Simulation summary

With DFT-PBEsol, we obtain for Au2B [#194] a V/N of 14.1 Å3/atom.
With DFT-PBEsol, we obtain for CaCdZn2S4 [Amm2] a V/N of 23.0 Å3/atom.
With DFT-r2SCAN, we obtain for CaAg4P2 [#65] (+0.8% (001) biaxial strain) a V/N of 18.5 Å3/atom.
Calculations on Sn2C3Si3 [#35] with DFT (LDA) yield a V/N of 15.1 Å3/atom.
With DFT (LDA), we obtain for Co2Si3 [#164] a V/N of 11.4 Å3/atom.
Calculations on TiAg2In [#99] with DFT (LDA) yield a V/N of 17.0 Å3/atom.
Calculations on NiPtCl6 [#148] with DFT-HSE06 yield a V/N of 21.0 Å3/atom.
Calculations on copper (Cu) (+1% (110) biaxial strain) with PET-OMat-S (machine-learned potential) yield a V/N of 11.9 Å3/atom. In the lab, unstrained Cu (Fm-3m) shows a volume of 11.50 Å³/atom (diffraction).